Calculated properties

| crystal | symmetry | lab value | method | calculated Eg [eV] |
|---|---|---|---|---|
| RbInMo2O8 | R-3 | - | HSE06 | 5.5 |
| F1 Hf1 N1 | Pmmn | - | r²SCAN+D4 | 2.7 |
| SrTiN2 | P4/nmm | band gap = 1.63 eV (polycrystal, optical absorption edge) | HSE06 | 2.0 |
| SnHPO3 | R3 | - | r²SCAN+rVV10 | 4.5 |
| Cs1 Cu1 Se1 | Cmcm | - | HSE06 | 2.6 |
| WSeBr4 | I4 | - | HSE06 | 2.1 |
| Ca2 Mo1 O6 Pb1 | Pc | - | r2SCAN | 2.4 |
| stannous sulfide | Pmn21 | SnS (Pnma): band gap = 1.1 eV | r²SCAN+rVV10 | 0.9 |
| sodium bismuth disulfide | C2/c | NaBiS2 (alloy, Fm-3m): band gap = 1.4 eV (nanostructure, optical absorption) | G0W0 with spin-orbit coupling | 0.9 |
| Ir2 Si2 Y1 | I4/mmm | Ir2 Si2 Y1 (P4/nmm): band gap = 0 eV (a metal, no gap) | PBEsol | 0.0 |
| H6 Lu1 Sr1 Tc1 | F-43m | - | HSE06 | 3.2 |
| F4 La2 Te1 | R-3m | - | HSE06 | 3.2 |
| Bi2 Ge1 Se3 Te1 | R3m | - | r²SCAN+rVV10 | 1.0 |
| N3 Ti1 V1 | Cc | - | HSE06 | 2.2 |
| Ca3 N1 | P63/mcm | - | r2SCAN | 0.0 |
| F3 Li1 Zn1 | R3c | - | r2SCAN | 5.2 |
| N2 Na1 Ta1 | R-3m | - | r2SCAN | 1.6 |
| B1 Cd1 Li1 Se3 | Cc | - | r2SCAN | 2.7 |
| K2SO4 | Fddd | - | r2SCAN | 5.7 |
| antimony chloride oxide | Pnma | - | r²SCAN+rVV10 | 2.6 |
| ScPSO7 | P1 | - | HSE06 | 6.7 |
| YScS3 | Cmcm | - | HSE06 | 1.3 |
| Bi1 Cr2 Na1 O8 | I-4m2 | - | G0W0 with spin-orbit coupling | 4.0 |
| indium(I) tetrafluoroborate | Pbcn | - | HSE06 | 5.3 |